DFT results

ZnAl3 in P-6m2, #187; DFT-HSE06; calculated energy band gap: 0.00 eV
Zn5NiO6 in C2/m, #12, shear strain of +4.5% between the [100] and [010] directions; M08-HX; calculated energy band gap: 6.77 eV
velikite (Cu2HgSnS4); DFT-HSE06; calculated energy band gap: 0.73 eV; vs observed: band gap 0.9 eV (powder, diffuse reflectance)
cubic SrTiO3 in Pm-3m, #221; r2SCAN+D3(BJ); calculated energy band gap: 2.28 eV; vs observed: band gap 3.2 eV (298 K)